With rVV10, we obtain for Sn3TiS7Te [P3m1] a theoretical density of 4.399 g/cm³, a mean distance to the closest neighbouring atom of 2.607 Å, an a-axis lattice constant of 3.717 Å, a c of 23.86 Å and an avg. NN distance at the Ti site (3 neighbors) of 2.437 Å. As measured, Ba3Nb2O8 (R-3m) has a = 6.048, c = 21.289 Å (diffraction). Calculations on palmierite-type Ba3Nb2O8 [R-3m] with r2SCAN meta-GGA yield a theoretical density of 5.318 g/cm³, a mean distance to the closest neighbouring atom of 2.030 Å, an a-axis lattice constant of 6.062 Å, a c of 21.36 Å and an avg. NN distance at the Nb site (4 neighbors) of 1.849 Å. With r2SCAN meta-GGA, we obtain for YSc2In3Se6 [C2/m] a theoretical density of 5.203 g/cm³, a mean distance to the closest neighbouring atom of 2.863 Å, an a-axis lattice constant of 6.926 Å, a b of 11.98 Å, a c of 8.007 Å and a β (conventional cell) of 106.7 deg. Calculations on Li2BiSbO4 [P2/m] with r2SCAN meta-GGA yield a theoretical density of 6.508 g/cm³, a mean distance to the closest neighbouring atom of 2.309 Å, an a-axis lattice constant of 5.534 Å, a b of 3.423 Å, a c of 5.852 Å and a β (conventional cell) of 109.8 deg. With r2SCAN meta-GGA, we obtain for TiW2Ru5Al2 [P4/mmm] a theoretical density of 11.49 g/cm³, a mean distance to the closest neighbouring atom of 2.600 Å, an a-axis lattice constant of 3.005 Å, a c of 15.60 Å and an avg. NN distance at the W site (14 neighbors) of 2.850 Å. Calculations on MgZn3S3Te [Pmn2_1] with HSE06 hybrid DFT yield a theoretical density of 4.056 g/cm³, a mean distance to the closest neighbouring atom of 2.407 Å, an a-axis lattice constant of 8.048 Å, a b of 6.892 Å, a c of 6.558 Å and an avg. NN distance at the Zn site (4 neighbors) of 2.434 Å. Calculations on HfV5Sn2 [P-4m2] with r2SCAN meta-GGA yield a theoretical density of 8.631 g/cm³, a mean distance to the closest neighbouring atom of 2.500 Å, an a-axis lattice constant of 5.103 Å, a c of 4.954 Å and an avg. NN distance at the Hf site (2 neighbors) of 2.477 Å. With r2SCAN meta-GGA, we obtain for Ga6Sb5N [P31m] a theoretical density of 5.769 g/cm³, a mean distance to the closest neighbouring atom of 2.354 Å, an a-axis lattice constant of 7.151 Å, a c of 6.768 Å, an average bond length from N to its 4 closest atoms of 2.015 Å and an average bond length from Sb to its 4 closest atoms of 2.662 Å. Calculations on AgMn2GaTe4 [I-42m] with r2SCAN meta-GGA (remark: not the ground state) yield a theoretical density of 5.287 g/cm³, a mean distance to the closest neighbouring atom of 2.686 Å, an a-axis lattice constant of 6.374 Å, a c of 12.33 Å and an avg. NN distance at the Mn site (4 neighbors) of 2.740 Å. As measured, Li2HfO3 (Cc) has a density of 6.54 g/cm³ (directly measured, not X-ray density). Calculations on Li2HfO3 [C2/m] with r2SCAN meta-GGA yield a theoretical density of 6.566 g/cm³, a mean distance to the closest neighbouring atom of 2.102 Å, an a-axis lattice constant of 5.378 Å, a b of 9.238 Å, a c of 5.229 Å and a β (conventional cell) of 110.6 deg. Measurements on ZnO2 (Pa-3) find a density of 5.5 g/cm³ (298 K) and a = 4.871 Å (cubic, X-ray diffraction). With r2SCAN meta-GGA, we obtain for ZnO2 [Pa-3] a theoretical density of 5.558 g/cm³, a mean distance to the closest neighbouring atom of 1.695 Å, an a-axis lattice constant of 4.882 Å and an avg. NN distance at the Zn site (6 neighbors) of 2.101 Å. With r2SCAN meta-GGA, we obtain for KNa2Hg3SbP [R3m] a theoretical density of 5.702 g/cm³, a mean distance to the closest neighbouring atom of 2.819 Å, an a-axis lattice constant of 6.467 Å, a c of 20.25 Å and a d_avg (Hg site to first-shell neighbours) of 2.442 Å.